Calculated properties

Formula  Space group  Case  lab value  Theory  Remark  Maximum zone-center phonon frequency (no LO-TO splitting) [cm⁻¹]
A15 tungsten  -  under biaxial strain of +2.4% in the (110) plane, other dimensions fixed  -  EAM (force field)  without LO-TO splitting  197
CaMgIn  No. 129  under 3 GPa  -  PET-OMat-S (machine-learned potential)  without LO-TO splitting  251
W3Zn2CdGe6  No. 69  -  -  r²SCAN  without LO-TO splitting  235
Ge2BiSbSe5  No. 8  -  -  GGA-PBEsol  without LO-TO splitting  185
Ga3AlPAs3  No. 25  -  -  r²SCAN  without LO-TO splitting  418
CsKHgF6  No. 156  using the CsRbHgF6 cell parameters  -  PET-MAD-S 1.6 (machine-learned potential)  without LO-TO splitting  454
In6GaSb7  No. 160  -  -  GGA-PBEsol  without LO-TO splitting  203
Sr3CuAg2As3  R32  at 6 GPa  -  PET-OMat-S (machine-learned potential)  without LO-TO splitting  245
Hf2GaBi3  No. 115  under 3 GPa  -  GGA-PBEsol  without LO-TO splitting  185
CaCu4In  No. 216  under uniaxial strain of +0.75% in the [001] direction  -  GGA-PBEsol  without LO-TO splitting  259
Ca5SSe4  Immm  -  -  PET-OMAD-S (machine-learned potential)  without LO-TO splitting  262
Y3C  Immm  -  -  GGA-PBEsol  without LO-TO splitting  389
Ga4AlP3As2  R3m  -  -  r²SCAN  without LO-TO splitting  427
PbSnS2  No. 160  -  -  r²SCAN  without LO-TO splitting  247
RbAgSnCl6  P312  -  -  LDA  without LO-TO splitting  289
K2AuCuSe2  No. 12  -  -  GGA-PBEsol  without LO-TO splitting  318
Mg3Se2Te  No. 119  -  -  GGA-PBEsol  without LO-TO splitting  306
SrCuGe  No. 194  +0.8% biaxial strain parallel to (11-20)  -  PET-MAD-S 1.6 (machine-learned potential)  without LO-TO splitting  208
SiC  Imm2  at 8 GPa  SiC (3-layer polytype, F-43m) at ambient pressure: highest zone-centre phonon 795 cm⁻¹ (Raman)  PET-MAD-S 1.6 (machine-learned potential)  without LO-TO splitting  939
AuCu4Sn  No. 216  -  -  GGA-PBEsol  without LO-TO splitting  319
nickel(II) orthosilicate spinel  -  +1.6% biaxial strain parallel to (110)  unstrained Ni2SiO4 (Fd-3m): highest zone-centre phonon 848 cm⁻¹ (Raman)  r²SCAN  without LO-TO splitting  818
Cs2SnCl5I  I4mm  -  -  PET-MAD-S 1.6+D3(BJ) (machine-learned potential)  without LO-TO splitting  293
AgSn2  No. 225  -1.6% biaxial strain parallel to (111)  -  GGA-PBEsol  without LO-TO splitting  120
CaF2 (calcium fluoride)  No. 225  sheared by +3.38% between the [110] and [001] axes  unstrained CaF2 (fluorite, Fm-3m): highest zone-centre phonon 320 cm⁻¹ (Raman spectroscopy)  AM05  without LO-TO splitting  320
Zr2As  No. 139  under 4 GPa  -  GGA-PBEsol  without LO-TO splitting  285
Hg3S2Se  No. 15  using the Pb3S2Se cell parameters  -  GGA-PBEsol  without LO-TO splitting  309
BaCu2SiSe2Te2  No. 5  -  -  GGA-PBEsol  without LO-TO splitting  388
Zr3TiO8  No. 215  -  -  r²SCAN  without LO-TO splitting  743
In5AlN6  No. 157  -  -  r²SCAN  without LO-TO splitting  668
IBr (iodine bromide)  No. 14  using the ICl cell parameters  -  r²SCAN+D3(BJ)  without LO-TO splitting  227
Zr2InC  No. 160  -  -  HSE  without LO-TO splitting  588
NiAgTe  No. 216  -  -  GGA-PBEsol  without LO-TO splitting  192